Simulation summary

Bi3AsS2Se4 [No. 8]
functional: HSE06+D3(BJ)
remark: without LO-TO splitting
top zone-centre optical mode: 252 cm-1

VPd [No. 51], under uniaxial strain of +1.5% in the [100] direction
functional: HSE12
remark: without LO-TO splitting
top zone-centre optical mode: 225 cm-1

zinc-blende SiC, under biaxial strain of +1% in the (111) plane
functional: PBEsol
remark: without LO-TO splitting
top zone-centre optical mode: 783 cm-1
expt.: unstrained SiC (3C (zinc blende), F-43m): highest zone-centre phonon 797.5 cm⁻¹ (292 K, FTIR reflectance)

Nb4N2PAs [P-6m2]
functional: MACE-MPA-0 (machine-learned potential)
remark: without LO-TO splitting
top zone-centre optical mode: 432 cm-1

VZnBr4 [No. 12]
functional: r2SCAN+D3(BJ)
remark: not the ground state; without LO-TO splitting
top zone-centre optical mode: 245 cm-1

D022 NbAl3 [I4/mmm], -1.5% uniaxial strain along [100], other dimensions held
functional: r2SCAN
remark: without LO-TO splitting
top zone-centre optical mode: 378 cm-1

1T-PtSe2 [P-3m1], +1% uniaxial strain along [11-20]
functional: r2SCAN+D3(BJ)
remark: without LO-TO splitting
top zone-centre optical mode: 227 cm-1

Hf2Zn3Ga [No. 25]
functional: MACE-MPA-0 (machine-learned potential)
remark: without LO-TO splitting
top zone-centre optical mode: 245 cm-1

InB3N2Sb2 [No. 115]
functional: r2SCAN
remark: without LO-TO splitting
top zone-centre optical mode: 697 cm-1

ordered LiMg0.5Zn0.5H3 [No. 146], at 6 gigapascals
functional: r2SCAN
remark: without LO-TO splitting
top zone-centre optical mode: 1582 cm-1

VGa [No. 63], in the unit cell of TaGa
functional: HSE06
remark: without LO-TO splitting
top zone-centre optical mode: 266 cm-1

B1 AlN
functional: r2SCAN
remark: without LO-TO splitting
top zone-centre optical mode: 475 cm-1
expt.: AlN (F-43m): highest zone-centre phonon 646 cm⁻¹ (film, infrared spectroscopic ellipsometry)